Compound & Symmetry & System & Method & Remark & Result & experimental value \\
\hline
barium bismuth oxide (BaBi$_{2}$O$_{6}$) & P$\bar{3}$1m, No. 162 & - & an optimally tuned hybrid with spin-orbit coupling & - & calculated band gap 3.4 eV & band gap = 2.6 eV (powder, 295 K, diffuse reflectance) \\
Bi1 C1 Zr3 & Cmcm, No. 63 & - & r2SCAN+rVV10 & - & formation energy from the elements -0.7 eV per atom & - \\
yttrium scandium nitride (Y$_{5}$ScN$_{6}$) & C2/m, No. 12 & - & DFT-r2SCAN & - & formation energy from the elements -2.0 eV per atom & - \\
hafnium aluminum oxide (Hf$_{3}$AlO) & Cmcm, No. 63 & (010)-oriented surface & DFT-r2SCAN & on (010), next to Hf & r2SCAN E$_{act}$ for NH$_{3}$_ads dissociation 0.69 eV; dissociative chemisorption energy of NH$_{3}$ with fragments on neighbouring sites at the r²SCAN level -2.94 eV; E$_{TS}$ for NH$_{3}$ dissociation in r2SCAN -0.544 eV & - \\
barium yttrium oxide & Pnma, No. 62 & - & DFT-r2SCAN & no self-trapped carrier was found & energy gain on self-trapping of an excess electron 0.00 eV & - \\
cadmium gallium telluride (CdGa$_{6}$Te$_{10}$) & C2, No. 5 & - & r2SCAN+rVV10 & - & total magnetic moment per atom 0.0 μB/atom & - \\
La$_{12}$Ni$_{6}$Ga intermetallic & Im$\bar{3}$, No. 204 & (110)-oriented surface, spin-paired calculation & DFT-r2SCAN & perhaps lowered by a distortion & surface energy γ 0.8 J/m^2 & - \\
barium pentatitanate & P2$_{1}$/c, No. 14 & beryllium interstitial & r2SCAN, against HSE06's band edges & - & deepest defect transition level, from the nearer of the VBM and CBM 0.48 eV & - \\
Gd12 Nb3 O28 P1 & C2/m, No. 12 & - & DFT-r2SCAN & - & formation energy from the elements -3.5 eV per atom & - \\
LiNi$_{4}$Cu$_{7}$ intermetallic & P$\bar{1}$, No. 2 & - & DFT-r2SCAN & - & difference in adsorption energy (O minus OOH) at the r2SCAN level -2.86 eV & - \\
calcium copper arsenide (CaCu$_{6}$As$_{2}$) & P4/mmm, No. 123 & (001)-oriented surface & DFT-r2SCAN & - & surface energy γ 0.6 J/m^2 & - \\
hafnium tantalum germanide (Hf$_{3}$Ta$_{2}$Ge$_{3}$) & P6$_{3}$/mcm, No. 193 & - & DFT-PBEsol & - & shear modulus 63 GPa; Young's modulus of elasticity 168 GPa & - \\
Sr23CoNb4O32 & Cm & - & DFT-r2SCAN & - & formation energy from the elements -2.9 eV per atom & - \\
FeZn intermetallic & P4/mmm, No. 123 & (110)-oriented surface & DFT-r2SCAN & - & surface energy γ 1.8 J/m^2 & - \\
As4 Si3 & I$\bar{4}$2m, No. 121 & - & DD-r2SCANH with spin-orbit coupling & - & DD-r2SCANH minimum direct gap minus fundamental gap 0.47 eV & - \\
olivine-type lithium tetraiodozincate & - & - & r2SCAN+rVV10 & - & calculated density 4.49 g/cm³; decomposition energy (negative if stable) 0 meV atom⁻¹; atomization energy per atom 2.60 eV per atom & - \\
yttrium lead oxide (Y$_{2}$PbO) & I$\bar{4}$2d, No. 122 & (101)-oriented surface & DFT-r2SCAN & - & surface energy γ 0.8 J/m^2 & - \\
wurtzite-stannite copper cadmium germanium sulfide (210) & Pmn2$_{1}$, No. 31 & - & DFT-r2SCAN & on (210), C next to Ge, H to Ge and S & ΔE‡_diss from CH$_{4}$(g) (r²SCAN) 1.69 eV; r2SCAN E$_{act}$ for CH$_{4}$_ads dissociation 1.86 eV; E$_{TS}$ for CH$_{4}$ dissociation in r2SCAN 1.69 eV & - \\
Ta$_{2}$VIr intermetallic & Fm$\bar{3}$m, No. 225 & - & DFT-r2SCAN & - & bulk modulus B 257 GPa & - \\
copper scandium oxide (Cu$_{3}$ScO$_{6}$) & Cmmm, No. 65 & - & DFT-r2SCAN & - & calculated density 5.43 g/cm³; decomposition energy (negative if stable) 51 meV atom⁻¹; atomization energy per atom 4.66 eV per atom & - \\
magnesium titanium nitride (Mg$_{4}$TiN$_{4}$) & P$\bar{1}$, No. 2 & - & the study of doping limits (r2SCAN, against HSE06's band edges) & - & CBM energy minus n-type Fermi-level pinning energy -0.52 eV; p-type Fermi level limit above E$_{v}$ 1.18 eV; lower of the n-type and p-type doping limits -0.52 eV & - \\
zirconium palladium silicide (ZrPdSi) & Pnma, No. 62 & - & DFT-r2SCAN & - & calculated density 7.61 g/cm³; decomposition energy (negative if stable) -110 meV atom⁻¹; atomization energy per atom 5.86 eV per atom; electronic DOS g(E$_{F}$) 0.07 per eV per atom & - \\
potassium thallium sulfide (KTlS) & P2$_{1}$/m, No. 11 & - & r2SCAN+rVV10 & - & total magnetic moment per atom 0.0 μB/atom & - \\
Nb$_{5}$Ga$_{3}$ intermetallic & I4/mcm, No. 140 & - & DFT-r2SCAN & - & calculated density 8.32 g/cm³; decomposition energy (negative if stable) 9 meV atom⁻¹; atomization energy per atom 5.48 eV per atom; electronic DOS g(E$_{F}$) 0.53 per eV per atom & - \\